Simulation summary

Al6PAs2Sb3 (space group P3m1)
functional: r2SCAN+D4
average volume per atom: 25.4 Å³ per atom

intermetallic Ti4IrZn (space group P4/mmm)
functional: LDA
ΔEf: -0.46 eV/atom

B4Al3Sb4As3 (space group R3m)
functional: HSE06
density of states N(E) averaged over approximately EF ± 0.4 eV: 0.049 states/eV per atom

YAuInAl4 (space group P4/mmm)
functional: PBEsol
average volume per atom: 19.6 Å³ per atom

Ca2TiSnO6 (calcium titanium tin oxide) (space group Fm-3m)
functional: r2SCAN
remark: doubtful
average electron effective mass: 2.30 m₀

GaAl6N3As4 (space group R3m)
functional: PET-MAD-S 1.6 (machine-learned potential)
Voigt–Reuss–Hill shear modulus: 48.65 GPa
Young's modulus E in the Hill approximation: 125.0 GPa
elastic tensor component C11: 149.9 GPa
elastic tensor component C12: 58.42 GPa
elastic tensor component C13: 59.15 GPa
elastic tensor component C33: 231.4 GPa

ScAg2Si2 (space group I4/mmm)
functional: PBEsol
ΔEf: -0.32 eV/atom

intermetallic Pt4Ni (space group C2/m)
functional: HSE06
remark: doubtful: the cell isn't fully relaxed
calculated band gap: 0.00 eV

TaTi3Mo4 (space group Pmm2)
functional: HSEsol
average volume per atom: 15.9 Å³ per atom

Be2Zn2TeS3 (space group Cm)
functional: PBEsol
one-third of the trace of the high-frequency dielectric tensor: 6.519
long-wavelength index of refraction (isotropic average): 2.553

intermetallic RhCu2Al2 (space group P3m1)
functional: TASK
density of states N(E) averaged over approximately EF ± 0.2 eV: 0.384 states/eV per atom

intermetallic CoCu (space group P63/mmc)
functional: r2SCAN
net magnetization: 0.90 μ_B/atom

wurtzite CdSe (space group P63mc), -1.5% biaxial strain in the (11-20) plane
functional: PBEsol on HSE06 bands+SOC
electron mobility (directional average, 300 K): 731.8 cm²/(V s)
electron mobility (strain-plane average, 300 K): 723.9 cm²/(V s)
electron mobility μ⊥ (perpendicular to the strained plane, T = 300 K): 747.4 cm²/(V s)
300 K hole mobility μp, avg. over crystal directions: 46.81 cm²/(V s)
average hole mobility in the strained plane at room temperature: 53.49 cm²/(V s)
p-type carrier mobility at room temperature, perpendicular to the plane of applied strain: 33.45 cm²/(V s)
experiment: unstrained CdSe (P63mc): electron mobility 720 cm²/(V s) (300 K, drift mobility), hole mobility 50 cm²/(V s) (300 K)

HfZrO4 (space group P21/m)
functional: PBEsol
softest optical mode frequency at q = 0 (negative if unstable): 20.26 cm^-1

YCuTe2 (yttrium copper telluride) (space group P2/m)
functional: PBEsol
remark: without LO-TO splitting
top zone-centre optical mode: 186 cm^-1

intermetallic BaPdHgGa (space group R3m)
functional: WC
average volume per atom: 25.3 Å³ per atom

Sn3WS6Se2 (space group P3m1)
functional: rVV10
softest optical mode frequency at q = 0 (negative if unstable): 14.93 cm^-1

AuCd-type MoPt, -0.5% uniaxial strain along [001]
functional: r2SCAN
density of states N(E) averaged over approximately EF ± 0.2 eV: 0.668 states/eV per atom
⟨vF⟩: 3.962 10⁵ m/s
strain energy: 0.568 meV atom⁻¹
applied uniaxial stress (σ > 0 for tension): -2.131 GPa

BaSrCa3O5 (space group Cm)
functional: PBEsol
B0: 96 GPa

Zr4Hf4SiGe3 (space group I4mm), on the lattice of Zr4Ti4SiGe3
functional: HSE06
calculated band gap: 0.00 eV

LaLuNb2O8 (lanthanum lutetium niobium oxide) (space group Cm), +2% biaxial strain in the (001) plane
functional: r2SCAN
longest O bond length in the first coordination shell: 2.398 Å
out-of-plane strain normal to (001): -1.416 %

intermetallic IrPd3Cu4 (space group P4/mmm)
functional: r2SCAN
electron-phonon resistivity at 300 K: 14.2 uOhm cm

Au2Al2SeS3 (space group P1)
functional: r2SCAN
static k value: 12.0

intermetallic LaYNi4In2 (space group P-6m2)
functional: PBEsol
average volume per atom: 18.1 Å³ per atom